DFT results

Compound	Symmetry	System	Theory	Atomic volume [Å3/atom]	measured
ThCu2Ge2	I4/mmm	-	r²SCAN	18	-
monoclinic MnCO3	P2/c	-	r2SCAN+U	11	MnCO3 (R-3c): volume 10.29 Å³/atom (295 K, diffraction)
hexagonal Pt2ZrIn	P63/mmc	-	r²SCAN	19	-
monoclinic CoNb2(P2O7)3	P21/c	-	r2SCAN+U	13	volume 13.07 Å³/atom (diffraction)
cubic Mg3MnS4	P-43m	-	HSE	23	-
orthorhombic Y2Ru3Ge5	Ibam	-	r2SCAN+rVV10	17	-
tetragonal Ca2ZrF8	I-42m	-	r²SCAN	14	-
rhombohedral SrNi4O8	R-3m	-	HSE	13	-
orthorhombic SrCaSi	Pnma	-	r²SCAN	30	volume 30.63 Å³/atom (diffraction)
tetragonal HoTiGe	P4/nmm	-	r²SCAN	21	volume 20.30 Å³/atom (diffraction)
monoclinic BaRh2Ge2	P21/c	-	r²SCAN	22	-
monoclinic ZnAl2Se2S2	C2	-	r²SCAN	23	-
cubic CeMnNi4	F-43m	-	r²SCAN	14	-
tetragonal Sr2AlO3F	P4/nmm	-	r²SCAN	13	-
cubic NaCu3Ti4O12	Im-3	-	r²SCAN	10	-
orthorhombic Sr2BN2F	Pnma	-	r2SCAN+rVV10	16	volume 16.40 Å³/atom (diffraction)
monoclinic LaNiAs2	P21/m	no spin	r²SCAN	21	-
rhombohedral TaNb2C2	R-3m	-	r²SCAN	13	-
rhombohedral K2P	R-3m	-	r²SCAN	31	-
orthorhombic CaNbO3	-	-	GGA-PBEsol	12	-
YU2O6	Immm	-	r²SCAN	13	-
monoclinic Sr2CuNiN2	P21/m	-	r²SCAN	18	-
SiAs	R3m	-	r²SCAN	24	-
orthorhombic Ta3Al2Si4	Fddd	-	r²SCAN	15	-